DFT results

berlinite (AlPO4) (space group P3121)
functional: SevenNet-0 (machine-learned potential)
volume: 14 Å³ per atom
experiment: volume 12.89 Å³/atom (diffraction)

Ga5P4As (space group R3m)
functional: DFT-PBE
volume: 21 Å³ per atom

VRh3 (space group Pm-3m), +2.4% uniaxial strain along [001]
functional: MACE-MPA-0 (machine-learned potential)
volume: 14 Å³ per atom
experiment: unstrained VRh3 (Pm-3m): volume 13.55 Å³/atom (diffraction)

In2PAs (space group Cm)
functional: PET-OMat-S+D3(BJ) (machine-learned potential)
volume: 27 Å³ per atom

ordered Hg0.25Cd0.75S0.75Se0.25 (space group P3m1)
functional: PET-OMat-S+D3(BJ) (machine-learned potential)
volume: 26 Å³ per atom

NiCo3Si8 (space group R-3m), pressure: 4 GPa
functional: GFN1-xTB (tight binding)
volume: 14 Å³ per atom

Rb2CuBiCl6 (space group P-3m1)
functional: DFT-PBEsol
volume: 28 Å³ per atom

TiSi2O6 (space group C2), -0.8% biaxial strain in the (001) plane
functional: rigid-ion Morse (force field)
volume: 14 Å³ per atom

Sr2CrSnO6 (space group Fm-3m)
functional: DFT-PBEsol
volume: 12 Å³ per atom

half-Heusler NbRuSb
functional: r²SCAN+SOC
volume: 19 Å³ per atom

h-BN (space group P63/mmc)
functional: DFT (LDA)
volume: 9 Å³ per atom
experiment: volume 9.04 Å³/atom (diffraction)

Li2MgIn (space group Fm-3m)
functional: DFT-PBEsol
volume: 18 Å³ per atom

ZrTa3Si4 (space group Pm), at 2 GPa
functional: DFT-r2SCAN
volume: 16 Å³ per atom

ordered CdS0.5Se0.5 (space group I212121)
functional: DFT (LDA)
volume: 26 Å³ per atom

zincblende ZnS
functional: DFT-r2SCAN
volume: 20 Å³ per atom
experiment: volume 19.09 Å³/atom (diffraction)

RuCoNi2Si8 (space group R3m)
functional: SevenNet-0 (machine-learned potential)
volume: 14 Å³ per atom